DFT results

SCAN run on B2 IrAl (remark: doubtful) finished: electronic density of states near the Fermi level (within about 0.4 eV) = 0.307 states/eV per atom
GAM run on monoclinic Mg₂Pd₃Bi in C2/m, No. 12 finished: electronic density of states near the Fermi level (within about 0.4 eV) = 0.357 states/eV per atom
HSE run on triclinic Na₂ZrGe₂O₇ in P-1, No. 2 finished: computed largest gap near EF = 5.681 eV, computed energy separation between the highest filled and lowest empty states = 5.681 eV
r²SCAN run on orthorhombic Nb₂Pd in Fmmm, No. 69, Ti on the Nb site, 1 in 18 finished: substitution energy E_sub = -0.09 eV
DSH run on Sr2Sb2O2S3 in C2/m, neutral O interstitial, 27-atom cell finished: computed largest gap near EF = 2.258 eV, computed energy separation between the highest filled and lowest empty states = 2.258 eV; vs measured: undoped Sr2Sb2O2S3 (P21/c): band gap 2.44 eV (powder, diffuse reflectance)
GGA-PBEsol run on tetragonal CuAu₅Sn₄ in I4, No. 79 finished: wavenumber of the lowest-lying optical phonon at the Brillouin zone centre (negative if imaginary) = 38.83 cm-1
GGA-PBEsol run on tetragonal Fe₃Ni₄Ga(100) slab in I4/mmm, No. 139, 8.8 Å film finished: total magnetic moment per atom = 1.23 μB per atom
HSE run on monoclinic strontium metavanadate(001) slab in C2/c, No. 15, 8.4 Å film (remark: doubtful: it includes the strain energy of another functional's geometry) finished: surface energy per unit area = 0.42 J/m²
HISS run on hexagonal Y₃NiZn₂Al₃(10-10) slab in P-62m, No. 189, 12.0 Å film (remark: doubtful: it includes the strain energy of another functional's geometry) finished: surface energy per unit area = 1.38 J/m²
GGA-PBEsol run on trigonal Zn₃SiGe₂C₃S₃ in P31m, No. 157 finished: aggregate compressional wave velocity VP = 6.914 km s⁻¹, polycrystalline shear wave velocity = 4.041 km s⁻¹, Debye characteristic temperature from elastic data = 546.3 K
SevenNet-l3i5 (machine-learned potential) run on tetragonal AgCd₂GaTe₄ in I-42m, No. 121, Sn on the Ga site, 1 in 4 finished: substitution energy E_sub = 0.61 eV
r²SCAN+D3(BJ) run on Sn2GeS3Se3 in P3m1, Br substituting for S (site 2 of 3), 1 in 12 finished: lattice parameter along the a axis = 3.679 Å, c = 18.31 Å, average distance from the impurity site to the 3 nearest atoms = 2.854 Å, relative variation of the volume per atom = 1.059 %
HSE06+D3(BJ) run on triclinic Pt₄S₃Se₃Te₂ in P1, No. 1, Bi on the Te site (site 1 of 2), 1 in 4 finished: substitution energy E_sub = 0.39 eV
PBEsol+DMFT run on MoSi7C8 in I-4m2 finished: largest paramagnetic-state d-shell local moment at long times = 1.342 Bohr magnetons, instantaneous d-shell moment (maximum over sites) = 2.082 Bohr magnetons
r²SCAN run on MgYAl4 in Immm, (100) surface, 11.2 Å film finished: surface energy per unit area = 1.16 J/m²
optB88-vdW run on Ta4Nb2TiC7 in Cm, neutral Nb vacancy (site 1 of 2), 42-atom cell finished: electronic density of states near the Fermi level (within about 0.4 eV) = 0.292 states/eV per atom